L12 TiPt3 by DFT-PBEsol → volume 14.8 Å³/atom; vs expt.: volume 14.80 Å³/atom (diffraction)
ScFe3Mn3Sn6 (P6mm) by SevenNet-0 (machine-learned potential) → lowest optical phonon at the zone centre (negative if imaginary) 30.60 cm⁻¹
Fe2BiSb2O7 (P21) by DFT (r2SCAN) → largest spin moment on one atom 4.030 μB
hexagonal InScO3 (indium scandium oxide) (P63/mmc, no. 194) by DFT-PBEsol → calculated band gap 2.30 eV
orthorhombic AlB2N3 (Amm2, no. 38), at 2 GPa by rev-vdW-DF2 → volume 9.7 Å³/atom
rhombohedral AgNbN2 (silver niobium nitride) (R-3m, no. 166) by PET-OMat-S (machine-learned potential) → volume 12.8 Å³/atom
MnFeCo2Ni4 (Pmm2) by DFT-PBE → longest distance from Co to its first shell of neighbours 2.538 Å
zinc-blende AlP (F-43m), +1.5% shear strain between [110] and [001] by GW (G0W0 from PBE) → calculated band gap 2.26 eV; vs expt.: unstrained AlP (F-43m): band gap 2.5 eV (0 K)
monoclinic Al2TaNbO8 (aluminum tantalum niobium oxide) (Cm, no. 8) by SevenNet-l3i5 (machine-learned potential) (remark: without LO-TO splitting) → highest zone-center phonon frequency 918 cm-1
ScAlO3 (R32), +2% uniaxial strain along [0001] by r2SCAN0 → calculated smallest direct gap 7.721 eV
monoclinic Y2Sc2GaN5 (yttrium scandium gallium nitride) (C2/m, no. 12) by DFT (r2SCAN) → density 5.414 g/cm³, mean distance to the nearest neighbour 2.189 Å, lattice constant a 10.91 Å, lattice constant b 3.319 Å, lattice constant c 8.022 Å, β of the conventional cell 120.6 °
Hf2ZrCrC4 (C2/m) by PET-OMat-S (machine-learned potential) → shear modulus (Hill average) 144.4 GPa, Young's modulus (Hill average) 355.7 GPa, Poisson's ratio (Hill average) 0.231, longitudinal speed of sound in a polycrystal 6.528 km/s, transverse speed of sound in a polycrystal 3.859 km/s, elastic Debye temperature 560.1 K
hexagonal Ca3Ag3P2As (P-6, no. 174) by PET-OMat-S (machine-learned potential) → formation energy -0.76 eV/atom
cubic CaSO4 (F-43m, no. 216), -0.5% uniaxial strain along [001] by DFT-PBE (remark: doubtful: differences from other cells or methods may come from unequal k-meshes, smearings or other settings) → lowest optical phonon at the zone centre (negative if imaginary) 18.03 cm⁻¹
orthorhombic FeVO4 (iron vanadium oxide) (F222, no. 22), on the lattice of FeNbO4 by DFT-PBE → net magnetic moment 0.00 μB/atom
open-framework Si (Si24) (Cmcm), -0.75% biaxial strain in the (001) plane by spline MEAM (force field) → energy relative to the unstrained cell 1.792 meV/atom, mean in-plane stress, positive in tension -1.805 GPa
rhombohedral LaLuAl2O6 (lanthanum lutetium aluminum oxide) (R32, no. 155), +2.4% biaxial strain in the (0001) plane, other dimensions held by DFT-PBEsol → calculated smallest direct gap 4.840 eV
rocksalt ZrN (Fm-3m, no. 225) by DFT-PBEsol → density of states within about 0.2 eV of the Fermi level 0.326 states/eV per atom, mean Fermi velocity 10.37 10⁵ m/s, shear modulus (Hill average) 162.9 GPa, Young's modulus (Hill average) 407.0 GPa, elastic constant C11 591.4 GPa, elastic constant C12 109.8 GPa; vs expt.: shear modulus 159 GPa (NaCl type), Young's modulus 500 GPa (cubic), C11 471 GPa (295 K, neutron scattering), C12 88 GPa (295 K, neutron scattering)
CuCo2AlO4 (C2/m), +2% biaxial strain in the (001) plane by PET-OMat-S (machine-learned potential) → volume 10.4 Å³/atom
monoclinic SnSiO4 (C2, no. 5), at 4.5 GPa by PBE0@PBE → calculated smallest direct gap 5.317 eV
VTe2 (vanadium telluride), freestanding sheet, +2.25% uniaxial strain in its plane, at right angles to a shortest lattice vector by DFT-PBE → largest spin moment on one atom 1.072 μB, energy relative to the unstrained cell 2.254 meV/atom, uniaxial stress, positive in tension 0.752 N/m
cubic intermetallic NaBi2 (Fd-3m, no. 227) by PET-OMat-S (machine-learned potential) → shear modulus (Hill average) 4.66 GPa, Young's modulus (Hill average) 13.34 GPa, elastic constant C11 33.45 GPa, elastic constant C12 31.35 GPa, elastic constant C44 11.02 GPa, Poisson's ratio (Hill average) 0.431
rhombohedral Sn3PtS8 (tin platinum sulfide) (R-3m, no. 166), +0.8% biaxial strain in the (0001) plane by DFT-PBEsol → calculated band gap 0.90 eV
Al8Te2Se3S3 (Cm), -0.75% biaxial strain in the (100) plane by rev-vdW-DF2 → calculated smallest direct gap 1.108 eV